Simulation summary

rhombohedral AlScF6 (No. 148) / PET-MAD-S 1.6 (machine-learned potential) / transverse speed of sound in a polycrystal 3.569 km/s / elastic Debye temperature 487.8 K
delta-AuSn (P63/mmc), +0.5% uniaxial strain along [0001] / DFT-r2SCAN / volume 23 Å³ per atom [measured: unstrained AuSn (P63/mmc): volume 22.35 Å³/atom (diffraction)]
monoclinic VNb3S10 (No. 6) / DFT-r2SCAN (remark: doubtful) / mean electron mass 0.46 electron masses
tetragonal Mn4BC (No. 97) / LAK / density of states within about 0.4 eV of the Fermi level 1.109 states/eV per atom